Formula	Symmetry	Case	Functional	Remark	Result	expt.
ordered In0.5Ga0.5N	P-4m2, no. 115	+1% uniaxial strain along [110]	PBE+D4	-	energy relative to the unstrained cell 0.432 meV/atom; uniaxial stress, positive in tension 1.131 GPa	-
LiBeP	P4/nmm, no. 129	+1.5% biaxial strain in the (001) plane	HSE06	-	theoretical band gap 1.83 eV	-
MgZnSe2	P-4m2	+1% biaxial strain in the (100) plane, other dimensions held	PBEsol	-	hole mass (harmonic mean over directions) 0.329 m_e	-
Li4TiH4	I4/m	-	PBEsol	-	density of states within about 0.2 eV of the Fermi level 0.319 states/eV per atom; spin polarisation near the Fermi level 16.03 %; largest spin moment on one atom 1.384 μB	-
InScO3	P3m1	-	PBE	-	volume 12.2 Å³ per atom	-
Ru2RhPt	P3m1, no. 156	-	PBEsol	-	density of states within about 0.2 eV of the Fermi level 1.229 states/eV per atom	-
ordered Sn0.25Si0.75C	P-43m, no. 215	+1% uniaxial strain along [111]	PBEsol	-	energy relative to the unstrained cell 1.511 meV/atom; uniaxial stress, positive in tension 4.246 GPa	-
BaSnP2O8	C2/m, no. 12	-	PBE	-	theoretical band gap 3.36 eV	optical gap 3.65 eV (UV absorption edge, UV-Vis absorption)
NbAl2	Fm-3m	-	PBEsol	-	formation energy 0.48 eV per atom	-
ordered In0.75Ga0.25P0.75Sb0.25	Pmm2, no. 25	+1.12% shear strain between [001] and [100]	PBEsol	-	energy relative to the unstrained cell 0.398 meV/atom; shear stress 0.440 GPa	-
β-Sn3N4	P6_3/m, no. 176	-	vdW-DF-cx	doubtful: the gap is so narrow that the bands may be crossed or inverted	theoretical band gap 0.12 eV	Sn3N4 (γ, spinel, Fd-3m): band gap 1.6 eV (direct, approximate)
MnFe	Pm-3m	-1.5% uniaxial strain along [111]	MACE-MPA-0 (machine-learned potential)	-	energy relative to the unstrained cell 2.546 meV/atom; uniaxial stress, positive in tension -5.034 GPa	-
In6Se7	P2_1/m, no. 11	+2.4% biaxial strain in the (001) plane, other dimensions held	PBEsol	-	energy relative to the unstrained cell 8.566 meV/atom; mean in-plane stress, positive in tension 2.160 GPa	-
MnO2	Fd-3m	no spin	PBEsol	-	volume 10.3 Å³ per atom	MnO2 (P42/mnm): volume 9.30 Å³/atom (diffraction)
CaMg2Sb2	P-3m1	+1.2% uniaxial strain along [1-100]	PBE0@PBE	-	theoretical band gap 1.94 eV	-
CsPbF3	Pm-3m	on the lattice of CsCaF3	PBEsol	-	hole mass (harmonic mean over directions) 0.190 m_e	-